Calculated properties

Calculations on Ag2Co2AlGaO6 in Pmm2 (+2.4% biaxial strain in the (001) plane) with DFT (PBE) (remark: not the ground state) yield a cell volume per atom of 12.0 Å³ per atom.
Calculations on BaZn in Pm-3m with SevenNet-0 (machine-learned potential) yield a cell volume per atom of 34.9 Å³ per atom.
Measurements on unstrained MoN (P63mc) find a volume of 10.01 Å³/atom (diffraction). Calculations on MoN in P63/mmc (-2% biaxial strain in the (0001) plane) with PBE+rVV10L yield a cell volume per atom of 9.7 Å³ per atom.
Calculations on FeNbSb in F-43m with DFT (PBEsol) yield a cell volume per atom of 17.0 Å³ per atom.
When Se (P21/c) is measured, the volume is 28.47 Å³/atom (173 K, diffraction). With DFT (PBE), we obtain for Se in C2/m a cell volume per atom of 23.2 Å³ per atom.
Calculations on Ti2NbVO8 in Cmm2 (at 12 GPa) with DFT (PBEsol) yield a cell volume per atom of 10.1 Å³ per atom.
With GFN1-xTB (tight binding), we obtain for As2In4PSb in Amm2 a cell volume per atom of 28.8 Å³ per atom.
With GFN1-xTB (tight binding), we obtain for SnGe2Si in Cm (+1.5% uniaxial strain along [100]) a cell volume per atom of 25.7 Å³ per atom.
With MACE-MPA-0 (machine-learned potential), we obtain for ScGaN2 in P3m1 (+1.5% biaxial strain in the (11-20) plane) a cell volume per atom of 13.3 Å³ per atom.
Calculations on CoPd in R-3m with EAM (force field) yield a cell volume per atom of 13.2 Å³ per atom.
With MACE-MPA-0 (machine-learned potential), we obtain for Au2Lu in I4/mmm a cell volume per atom of 20.2 Å³ per atom.
Calculations on WMoS2Se2 in P-3m1 with PET-MAD-S 1.6+D3(BJ) (machine-learned potential) yield a cell volume per atom of 19.2 Å³ per atom.
Calculations on AgCLiSe3 in Cc (at 3 GPa) with BLYP+D3 yield a cell volume per atom of 19.9 Å³ per atom.
With vdW-DF-cx, we obtain for Ge3Sn in P3m1 a cell volume per atom of 26.7 Å³ per atom.
When Ag3Sn (Pmmn) at ambient pressure is measured, the volume is 18.49 Å³/atom (diffraction). With WC, we obtain for Ag3Sn in P-6m2 (at 2.5 GPa) a cell volume per atom of 18.2 Å³ per atom.
With DFT-LDA, we obtain for MoO12Re3 in Im-3m a cell volume per atom of 13.2 Å³ per atom.
With SCAN, we obtain for HgPt3 in Pm-3m a cell volume per atom of 16.0 Å³ per atom.
Calculations on Cu2ZnGeTe4 in I-42m (+2.4% biaxial strain in the (001) plane) with PBE+D3(BJ) yield a cell volume per atom of 27.9 Å³ per atom.
With PET-OMat-S (machine-learned potential), we obtain for CoPd2RuSi8 in P2/m (at 2.5 GPa) (remark: doubtful: it relaxed to a cell whose proportions differ from the given one's by over 8%) a cell volume per atom of 14.8 Å³ per atom.
With r2SCAN meta-GGA, we obtain for LiO3Os in R-3c a cell volume per atom of 9.8 Å³ per atom.
With DFT (PBEsol), we obtain for Sc4In3N7 in Cm a cell volume per atom of 11.8 Å³ per atom.
With MACE-MPA-0 (machine-learned potential), we obtain for GaInNSb in P3m1 (+3% biaxial strain in the (0001) plane) a cell volume per atom of 23.4 Å³ per atom.
Calculations on BaO6SrZr2 in P4/mmm (-0.8% biaxial strain in the (110) plane) with DFT (PBE) yield a cell volume per atom of 14.7 Å³ per atom.
Calculations on CoRh2Zn5 in P-1 with DFT (PBE) yield a cell volume per atom of 14.5 Å³ per atom.